DFT results

In4Sb3I3 (space group P2/m) by PBEsol -> cell parameter a 7.287 Å, b-axis length 4.636 Å, unit-cell parameter c 9.804 Å, mass density 6.043 g cm⁻³, nearest-neighbor distance averaged over all atoms 2.910 Å, angle β between the conventional lattice vectors a and c 90.22 deg
ordered In0.5Ga0.5Se (space group R3m, rhombohedral), under uniaxial strain of +4.5% in the [1-100] direction by rev-vdW-DF2 -> average volume per atom 27.8 Å^3/atom
AlBN2 (space group P-4m2, tetragonal), -3.6% biaxial strain parallel to (001) by PBEsol -> calculated E_g 2.87 eV
AsMn2SbO6 (space group R3m, rhombohedral), +3% biaxial strain parallel to (0001) by PBE -> magnetization M 0.80 μB per atom
TaCo4Al intermetallic (space group P-3m1, trigonal), ferromagnetic (11-20) planes stacked antiferromagnetically by PBE (remark: doubtful) -> electronic DOS in a window of about ±0.4 eV centered on the Fermi energy 1.325 states/eV per atom, spin polarization near the Fermi level -2.38 %, maximum spin magnetic moment on a single atom 0.227 μ_B
manganese chromite (space group F-43m, cubic) by HSE06 -> maximum spin magnetic moment on a single atom 4.006 μ_B
Mn2Fe3Ni5 intermetallic (space group P2/m, monoclinic), +1.5% biaxial strain parallel to (001) by PBE -> largest Ni–ligand distance in the first coordination shell 2.644 Å, relative change in the (001) interplanar spacing -1.253 %
WPBr (space group P-6m2, hexagonal) by vdW-DF -> electronic DOS in a window of about ±0.2 eV centered on the Fermi energy 0.911 states/eV per atom
zinc telluride by PBE -> bulk modulus 43 GPa; vs measured: bulk modulus = 51 GPa
pre-perovskite lead titanate, under uniaxial strain of -1% in the [001] direction by PBE -> m_h* (harmonic average over directions) 1.238 m₀, strain-induced change in total energy 0.644 meV per atom, uniaxial stress (+ tensile, − compressive) -1.365 GPa
MgZnO2 (space group Cm), at 12 GPa by mBJ -> effective mass of electrons 0.41 m₀
TiMoN2 (titanium molybdenum nitride) (space group P-6m2, hexagonal) by optB88-vdW -> electronic DOS in a window of about ±0.2 eV centered on the Fermi energy 0.461 states/eV per atom, mean carrier speed at the Fermi energy 4.311 10⁵ m/s
lithium aluminate (space group P3m1, trigonal) by PBE -> mass density 2.663 g cm⁻³, nearest-neighbor distance averaged over all atoms 1.783 Å, cell parameter a 3.065 Å, unit-cell parameter c 5.051 Å, mean distance between the aluminum site and the 4 closest atoms 1.831 Å; vs measured: LiAlO2 (phase not stated): density = 2.554 g/cm³
gallium selenide, isolated sheet, +1% uniaxial strain along the shortest lattice vector by HSE06@PBE -> ionization potential 6.22 eV
lithium indium diselenide (space group P-4m2, tetragonal) by PBEsol -> single-crystal elastic constant C13 27.72 GPa, single-crystal elastic constant C33 41.22 GPa, single-crystal elastic constant C44 16.27 GPa, Poisson's ratio (Hill) 0.330, longitudinal wave velocity of the polycrystalline aggregate 3.451 km/s, polycrystalline transverse sound velocity 1.740 km/s
IrPt2Te6 (iridium platinum telluride) (space group C2/m, monoclinic) by vdW-DF-C09 -> average volume per atom 24.9 Å^3/atom
ordered Zn0.5Hg0.5Te (space group P-4m2, tetragonal) by PBEsol -> average volume per atom 31.0 Å^3/atom
Ga3ScO6 (gallium scandium oxide) (space group R3, rhombohedral) by GFN1-xTB (tight binding) (remark: without LO-TO splitting) -> ω_max(Γ) 591 cm^-1
GeSi2N4 (space group Imma, orthorhombic), under uniaxial strain of -1.2% in the [100] direction by PBE0@PBE -> calculated minimum vertical band gap 3.943 eV
CsCdBr3 (space group P63/mmc), +2% uniaxial strain along [11-20], other dimensions held by PBE+D3(BJ) -> calculated minimum vertical band gap 2.933 eV; vs measured: unstrained CsCdBr3 (P63/mmc): optical gap = 4.1 eV (experimental value quoted from earlier work)
indium nitride by PW91 -> average volume per atom 16.1 Å^3/atom; vs measured: volume = 15.39 Å³/atom (diffraction)
BaWO3 (barium tungsten oxide) (space group Pm-3m, cubic) by AM05 -> average volume per atom 13.0 Å^3/atom
Tl2GeCl3I3 (space group R3m), +1.5% biaxial strain in the (0001) plane by rev-vdW-DF2 -> strain-induced change in total energy 1.029 meV per atom, ⟨σ_∥⟩ (tension positive) 0.414 GPa
In2AlN3 (indium aluminum nitride) (space group Cmc2_1, orthorhombic) by HSE06@PBE -> calculated E_g 2.00 eV